{"compound": "orthorhombic TiLi4F7", "space_group": "Imm2, no. 44", "method": "r2SCAN+U", "formation energy per atom [eV atom⁻¹]": -3.33}
{"compound": "HfSiO4", "space_group": "I41/amd", "method": "DFT-r2SCAN", "computed smallest direct band-gap energy Eg,dir [eV]": 6.32}
{"compound": "orthorhombic LuO4N", "space_group": "Aem2, no. 39", "method": "DFT-HSE06", "computed smallest direct band-gap energy Eg,dir [eV]": 4.65}
{"compound": "Cd2ICl3", "space_group": "P-3m1", "method": "HSEsol", "V/N [Å3/atom]": 29.7}
{"compound": "hexagonal RhYP", "space_group": "P63/mmc, no. 194", "method": "DFT-PBE", "V/N [Å3/atom]": 18.7}
{"compound": "triclinic ZnAgSi3As5", "space_group": "P1, no. 1", "method": "DFT-r2SCAN", "computed bandgap [eV]": 1.01}
{"compound": "colquiriite-type CoCaLiF6", "method": "DFT-r2SCAN", "computed smallest direct band-gap energy Eg,dir [eV]": 1.07}
{"compound": "monoclinic Li4TeO4", "space_group": "Cm, no. 8", "method": "DFT-r2SCAN", "V/N [Å3/atom]": 13.1}
{"compound": "tetragonal PdFr2Br4", "space_group": "I4/mmm, no. 139", "method": "r2SCAN+rVV10", "V/N [Å3/atom]": 42.9}
{"compound": "Be2Al", "space_group": "P63/mmc", "method": "DFT-r2SCAN", "V/N [Å3/atom]": 10.3}
{"compound": "monoclinic AuLiF4", "space_group": "C2/c, no. 15", "method": "DFT-HSE06", "computed bandgap [eV]": 4.34}
{"compound": "rhombohedral MoFeF6", "space_group": "R-3, no. 148", "method": "r2SCAN+rVV10", "maximum local magnetic moment [μ_B]": 3.86, "μ_0M_s [T]": 0.23}
{"compound": "orthorhombic CrNa2O3", "space_group": "Fddd, no. 70", "method": "r2SCAN+U", "formation energy per atom [eV atom⁻¹]": -1.99}
{"compound": "monoclinic VCrNiO5", "space_group": "C2/c, no. 15", "method": "r2SCAN+U", "remark": "the magnetic order is undecided", "net magnetization [μB per atom]": 0.00}
{"compound": "orthorhombic BiTlCsBr5", "space_group": "Ima2, no. 46", "method": "r2SCAN+rVV10", "net magnetization [μB per atom]": 0.00}
{"compound": "Sr4Ta2O9", "space_group": "P321", "experiment": "Sr4Ta2O9 (phase not stated): static permittivity = 38 (ceramic, microwave frequency)", "method": "DFT-HSE06", "εs": 28.0}
{"compound": "cubic WNb", "space_group": "Pm-3m, no. 221", "method": "DFT-r2SCAN", "V/N [Å3/atom]": 16.8}
{"compound": "Cs3TeI", "space_group": "Pnma", "method": "DFT-PBE", "formation energy per atom [eV atom⁻¹]": -1.20}
{"compound": "Ba2BiCoO6", "space_group": "C2/m", "method": "DFT-r2SCAN", "net magnetization [μB per atom]": 0.00}
{"compound": "NiAs-type MnSb", "experiment": "volume = 21.26 Å³/atom (diffraction)", "method": "DFT-PBE", "V/N [Å3/atom]": 20.3}
{"compound": "tetragonal PaSiAs", "space_group": "I4/mmm, no. 139", "method": "r2SCAN+rVV10", "V/N [Å3/atom]": 20.9}
{"compound": "orthorhombic Pd2ThLu", "space_group": "Amm2, no. 38", "method": "DFT-PBE", "theoretical density [g cm⁻³]": 11.15, "energy relative to competing phases [meV/atom]": -11, "cohesive energy [eV atom⁻¹]": 5.32, "DOS at the Fermi level [per eV per atom]": 0.80}
{"compound": "monoclinic TiZrLi4O6", "space_group": "C2, no. 5", "method": "G0W0 from r2SCAN, before the exciton", "computed G₀W₀ quasiparticle gap (excitonic effects neglected) [eV]": 5.76}
{"compound": "orthorhombic Rh2NaB2", "space_group": "Fddd, no. 70", "method": "DFT-r2SCAN", "V/N [Å3/atom]": 13.9}
{"compound": "rhombohedral InSe", "method": "DFT-r2SCAN", "rigidity modulus [GPa]": 11, "Young's modulus [GPa]": 29}
{"compound": "orthorhombic Ga5Y3", "space_group": "Fdd2, no. 43", "method": "DFT-PBE", "formation energy per atom [eV atom⁻¹]": -0.56}
{"compound": "trigonal FeAs2O6", "space_group": "P-31m, no. 162", "method": "r2SCAN+U", "V/N [Å3/atom]": 10.2}
{"compound": "orthorhombic VThN3", "space_group": "Pnma, no. 62", "method": "DFT-PBE", "V/N [Å3/atom]": 11.7}
{"compound": "orthorhombic BeVO6As", "space_group": "Fdd2, no. 43", "method": "DFT-r2SCAN", "V/N [Å3/atom]": 15.1}
{"compound": "W5Ge2B", "space_group": "I4/mcm", "method": "DFT-r2SCAN", "net magnetization [μB per atom]": 0.00}
{"compound": "triclinic BeCu3I5", "space_group": "P1, no. 1", "method": "r2SCAN+rVV10", "formation energy per atom [eV atom⁻¹]": -0.32}
{"compound": "rhombohedral Sr2NI", "space_group": "R-3m, no. 166", "method": "DFT-HSE06", "computed smallest direct band-gap energy Eg,dir [eV]": 2.91, "theoretical density [g cm⁻³]": 4.87}